Simulation summary

Sn1 Yb1 (space group P4/mmm) / the Hubbard-I limit (on PBEsol, with multiplets scaled to measurement) / f ion's valence in the Hubbard-I limit: 2
Ba3 Cl2 Er2 O5 (space group I4/mmm) / the Hubbard-I limit (on PBEsol, with multiplets scaled to measurement) / f ion's valence in the Hubbard-I limit: 3 / energy to bring an electron from the filled bands into the f shell, in the Hubbard-I limit: 6.4 eV
O4 P1 Sm1 (space group P6422) / the Hubbard-I limit (on PBEsol, with multiplets scaled to measurement) / f ion's valence in the Hubbard-I limit: 3 / energy to bring an electron from the filled bands into the f shell, in the Hubbard-I limit: 4.5 eV
Au2 Gd1 (space group I4/mmm) / the Hubbard-I limit (on PBEsol, with multiplets scaled to measurement) / f ion's valence in the Hubbard-I limit: 3 / energy to bring an electron from the filled bands into the f shell, in the Hubbard-I limit: 4.7 eV